DFT results

high-temperature clinoenstatite (MgSiO3) ((001) in-plane biaxial strain of -0.75%) was studied in PET-OMat-S (machine-learned potential), where its energy relative to the unstrained cell equals 0.720 meV/atom and its mean in-plane stress, positive in tension equals -1.377 GPa.

Within LDA, monoclinic ordered CsGeCl1.5Br1.5 in Cm (+2.4% equibiaxial strain in (001), other strain components zero) is found to have a hole mass (harmonic mean over directions) of 0.065 m_e, an energy relative to the unstrained cell of 5.744 meV/atom and a mean in-plane stress, positive in tension of 1.291 GPa.

Within rVV10, simple cubic Ge is found to have a volume of 20.2 Å³/atom. Experiment gives Ge (Fd-3m) a volume of 22.63 Å³/atom (diffraction).

Within PBEsol, rhombohedral ordered InP0.25As0.25Sb0.5 in R3m is found to have a lattice constant a of 4.420 Å, a lattice constant c of 43.46 Å, a density of 5.479 g/cm³, a mean distance to the nearest neighbour of 2.653 Å, a shortest distance from In to its first shell of neighbours of 2.548 Å and a longest distance from In to its first shell of neighbours of 2.824 Å.

Within CHGNet 0.3.0 (machine-learned potential), orthorhombic AuCuSn2 in Pnnm (uniaxial strain ε = +2% along [001]) is found to have an energy relative to the unstrained cell of 0.246 meV/atom and a uniaxial stress, positive in tension of 0.171 GPa.

rhombohedral InGaZnO4 in R3m (uniaxial strain ε = +1% along [11-20]) was studied in AM05, where its energy relative to the unstrained cell equals 0.556 meV/atom and its uniaxial stress, positive in tension equals 1.482 GPa.

Within PET-MAD-S 1.6 (machine-learned potential), trigonal InBP2 in P3m1 is found to have an elastic constant C44 of 43.15 GPa.

monoclinic ordered Hg0.125Zn0.875Te in Pm ((010) in-plane biaxial strain of +3%) was studied in Stillinger-Weber (force field), where its energy relative to the unstrained cell equals 12.94 meV/atom and its mean in-plane stress, positive in tension equals 2.368 GPa.

Within PET-MAD-S 1.6+D3(BJ) (machine-learned potential), SnSSe in P-3m1 (+0.5% biaxial strain in the (0001) plane) (remark: without LO-TO splitting) is found to have a highest zone-center phonon frequency of 335 cm-1.

Within PBEsol, 2H-CuGaO2 in P63/mmc (+2% biaxial strain in the (0001) plane) is found to have an energy relative to the unstrained cell of 7.325 meV/atom and a mean in-plane stress, positive in tension of 5.189 GPa.

rhombohedral LaIr3 in R-3m (8 GPa) was studied in PBEsol, where its density of states within about 0.4 eV of the Fermi level equals 0.873 states/eV per atom.

anti-CdCl2-type Cs2O (-3.6% equibiaxial strain in (0001), other strain components zero) was studied in MACE-MPA-0 (machine-learned potential), where its energy relative to the unstrained cell equals 10.67 meV/atom and its mean in-plane stress, positive in tension equals -1.329 GPa.

Within PBE, tetragonal PbSrTi2O6 in P4/mmm (lattice fixed to that of BaSrTi2O6) (remark: without LO-TO splitting) is found to have a highest zone-center phonon frequency of 663 cm-1.

Within PBE+D3(BJ), rock-salt KBr (1 GPa) is found to have a calculated smallest direct gap of 4.634 eV. Experimentally, KBr (Fm-3m) at ambient pressure has a band gap of 7.5 eV.

Li4CaCdGe2 in R-3m was studied in PBEsol (remark: doubtful: it includes the strain energy of another functional's geometry), where its formation energy equals -0.33 eV/atom.

KYTi2O6 in Amm2 was studied in RPBE, where its mean electron effective mass equals 1.78 m_e.

Within rev-vdW-DF2, monoclinic ordered WTiSe0.5S0.5Te3 in Pm ((001) in-plane biaxial strain of +1.5%) is found to have a volume of 25.3 Å³/atom.

Within PBE+D3(BJ), BiInSb2Te6 in Cm (-1% uniaxial strain along [010]) is found to have a volume of 31.6 Å³/atom.

Within PBE, an isolated sheet of VTe2 (uniaxial strain of +2.25% in the sheet plane, transverse to the shortest primitive vector) (remark: doubtful) is found to have a density of states within about 0.2 eV of the Fermi level of 0.662 states/eV per atom and a spin polarisation near the Fermi level of 29.43 %.

Within PBE, TiO2(B) in C2/m is found to have a formation energy of -3.08 eV/atom. Experimentally, TiO2 (phase not stated) has a formation enthalpy of -944.7 kJ/mol (298 K).

SnZnTe2 in R-3m was studied in PBEsol, where its formation energy equals -0.21 eV/atom.

Within r²SCAN, HfSiO4 in I41md (at 10 GPa) is found to have a lattice constant a of 6.281 Å, a lattice constant c of 5.922 Å, a density of 7.693 g/cm³, a mean distance to the nearest neighbour of 1.786 Å, a shortest distance from Si to its first shell of neighbours of 1.711 Å and a longest distance from Si to its first shell of neighbours of 1.929 Å. As measured, HfSiO4 (tetragonal, I41/amd) at ambient pressure has a density of 7 g/cm³ (298 K).

Within PBEsol, a sheet of TiPO3 (remark: doubtful) is found to have a density of states at the Fermi level of 0.323 states/eV per atom, a spin polarisation near the Fermi level of -66.02 % and a largest spin moment on one atom of 0.596 μB.

Within PBEsol, trigonal Ni2PCl in P3m1 is found to have a net magnetic moment of 0.11 μB/atom.